Simulation summary

Task: estimate the DFT-r2SCAN result for BaTiP2 [P4/nmm].
Answer: volume 25.6 Å³ per atom

Q: What does r2SCAN+U give for YCuO₃ (yttrium copper oxide) [Pnma]?
A: The volume is 11.3 Å³ per atom.

Task: estimate the DFT-r2SCAN result for V₂O₅ (vanadia) [Imm2].
Answer: volume 12.8 Å³ per atom
As measured, V2O5 (Pmmn) has a volume of 12.80 Å³/atom (292 K, diffraction).

Q: What does r2SCAN+U give for Zn₂CoF₆ (zinc cobalt fluoride) [P-42₁m]?
A: The volume is 11.6 Å³ per atom.

Task: estimate the DFT-r2SCAN result for Cu₂MoO₅ (copper molybdenum oxide) [C2/c].
Answer: volume 12.3 Å³ per atom

Task: estimate the DFT-r2SCAN result for K₂CuMn₂S₄H [Aem2].
Answer: volume 20.7 Å³ per atom

Q: What does DFT-r2SCAN give for Ga₂MoO₆ (gallium molybdenum oxide) [P4₂/mnm]?
A: The volume is 10.3 Å³ per atom.

Task: estimate the DFT-r2SCAN result for AlBN₂ [P2₁].
Answer: volume 9.3 Å³ per atom